| crystal | symmetry | experiment | functional | result |
|---|---|---|---|---|
| B2 TiRu | Pm-3m | volume = 14.42 Å³/atom (diffraction) | LDA+SOC | cell volume per atom 13.8 Å3/atom |
| MoAg | P2_1/m | - | PET-OMat-S (machine-learned potential) | bulk modulus 144 GPa |